{"compound": "PbSrPI", "system": "two-dimensional (2D) nanosheet, two monolayers in the same orientation, lead above iodine", "method": "DFT (LDA)", "binding energy of the two layers [J/m²]": 0.097}
{"compound": "ordered Hf0.5Zr0.5S2", "space_group": "P-3m1", "system": "superlattice period 1 + 1", "method": "PBE0@PBE", "remark": "doubtful: the step to a band edge, which was taken from another method's bands, may not hold here", "calculated band gap [eV]": 2.31}
{"compound": "BiSbSeTe2", "system": "sheet, two layers, parallel, Te over Te", "method": "MACE-MPA-0+D3(BJ) (machine-learned potential)", "binding energy of the two layers [J/m²]": 0.261}
{"compound": "Co4NiCu3", "space_group": "P2", "method": "DFT-PBE", "formation energy [eV/atom]": 0.11}
{"compound": "Cd2ZnMgTe4", "space_group": "Pmm2", "system": "superlattice period 1 + 1", "method": "rSCAN", "calculated band gap [eV]": 1.72}
{"compound": "LiAsSe2", "space_group": "Cm", "method": "DFT-PBEsol", "mean distance from Li to its 6 nearest neighbours [Å]": 2.743}
{"compound": "VSSe", "system": "sheet, two layers, parallel, Se over S", "method": "revPBE", "magnetic moment [μB/atom]": 0.20}
{"compound": "WS2", "space_group": "P6_3/mmc", "method": "GLLB-SC", "calculated band gap [eV]": 1.36, "measured": "band gap = 1.35 eV (indirect, bulk)"}
{"compound": "MoS2", "system": "two-dimensional (2D) nanosheet, 180°-twisted bilayer, S-on-Mo stacking", "method": "DFT (LDA)", "calculated smallest direct gap [eV]": 1.771}
{"compound": "AlIn2GaN4", "space_group": "Pm", "system": "2 + 2 superlattice", "method": "PBE0@PBE", "calculated band gap [eV]": 2.45}
{"compound": "W2VNbGe4Si4", "space_group": "Pmmm", "system": "superlattice period 1 + 1", "method": "DFT-PBE", "density [g/cm³]": 8.645, "mean distance to the nearest neighbour [Å]": 2.649, "lattice constant a [Å]": 4.641, "lattice constant b [Å]": 4.652, "lattice constant c [Å]": 8.136, "mean distance from V to its 10 nearest neighbours [Å]": 2.666}
{"compound": "GdC", "space_group": "Fm-3m", "method": "DFT-PBEsol", "density [g/cm³]": 8.592, "mean distance to the nearest neighbour [Å]": 2.538, "lattice constant a [Å]": 5.077, "mean distance from C to its 6 nearest neighbours [Å]": 2.538}
{"compound": "AgAuNbTaSc2", "space_group": "Cm", "system": "superlattice period 2 + 2", "method": "DFT-r2SCAN", "density of states within about 0.4 eV of the Fermi level [states/eV per atom]": 0.672}
{"compound": "VPO3", "system": "two-dimensional (2D) nanosheet, bilayer, parallel stacking, O above subsurface O", "method": "PET-OMat-S+D3(BJ) (machine-learned potential)", "binding energy of the two layers [J/m²]": 0.325}
{"compound": "NiCo3", "space_group": "Imm2", "method": "EAM (force field)", "volume [Å³/atom]": 11.1}
{"compound": "Pd", "space_group": "Fm-3m", "method": "DFT-PBEsol", "remark": "doubtful", "density of states within about 0.4 eV of the Fermi level [states/eV per atom]": 1.636}
{"compound": "WMoSeSTe2", "space_group": "P3m1", "system": "2 + 2 superlattice", "method": "DFT (LDA)", "volume [Å³/atom]": 20.7}
{"compound": "GaInSSe", "system": "two-dimensional (2D) nanosheet, two monolayers in the same orientation, selenium above sulfur", "method": "PBE+D3(BJ)", "lattice constant a [Å]": 3.799, "mean distance to the nearest neighbour [Å]": 2.513, "height between the outermost atoms [Å]": 13.77, "spacing of the two layers' centres [Å]": 8.720}
{"compound": "ScInSTe2", "system": "two-dimensional (2D) nanosheet, two monolayers in the same orientation, sulfur above tellurium", "method": "HSEsol", "calculated band gap [eV]": 0.26}
{"compound": "NiPdCoFe", "space_group": "Pmmm", "method": "PET-OMat-S (machine-learned potential)", "formation energy [eV/atom]": -0.03}
{"compound": "TiSiGe2", "space_group": "P-4m2", "system": "superlattice period 3 + 3", "method": "DFT-PBE", "density of states within about 0.4 eV of the Fermi level [states/eV per atom]": 0.428}
{"compound": "CrW2NbP2", "space_group": "P4mm", "method": "rev-vdW-DF2", "density of states within about 0.4 eV of the Fermi level [states/eV per atom]": 0.556}
{"compound": "Cu2Pt2RuCoTi2", "space_group": "Pmmm", "system": "superlattice period 1 + 1", "method": "SevenNet-l3i5 (machine-learned potential)", "bulk modulus [GPa]": 196}
{"compound": "BiCuNiMn2Sb", "space_group": "Pmm2", "system": "superlattice period 1 + 1", "method": "SCAN", "remark": "doubtful: it includes the strain energy of another functional's geometry", "formation energy [eV/atom]": -0.15}
{"compound": "TaNbN2", "space_group": "Imm2", "system": "3 + 3 superlattice", "method": "MACE-MPA-0 (machine-learned potential)", "volume [Å³/atom]": 10.9}
{"compound": "TaNbW2C2N2", "space_group": "Pmm2", "system": "1 + 1 superlattice", "method": "DFT-r2SCAN", "density of states within about 0.4 eV of the Fermi level [states/eV per atom]": 0.117}
{"compound": "CdPb3Se4", "space_group": "C2/m", "method": "DFT (LDA)", "volume [Å³/atom]": 25.8}
{"compound": "Bi2SeTe2", "system": "sheet, two layers, parallel, Te over Bi", "method": "MACE-MPA-0+D3(BJ) (machine-learned potential)", "binding energy of the two layers [J/m²]": 0.413}
{"compound": "ScYO3", "space_group": "P3m1", "system": "superlattice period 1 + 1", "method": "DFT-PBEsol", "volume [Å³/atom]": 12.0}
{"compound": "cubic BaTiO3", "space_group": "Pm-3m", "method": "PET-OMat-S (machine-learned potential)", "volume [Å³/atom]": 13.1, "measured": "volume = 12.87 Å³/atom (diffraction)"}
{"compound": "AsSbSe2Te", "system": "two-dimensional (2D) nanosheet", "method": "PBEsol+D3(BJ)", "calculated band gap [eV]": 0.76}
{"compound": "ordered In0.5Ga0.5S", "system": "two-dimensional (2D) nanosheet, 180°-twisted bilayer, S-on-Ga stacking", "method": "HSE06@PBE", "calculated smallest direct gap [eV]": 2.289}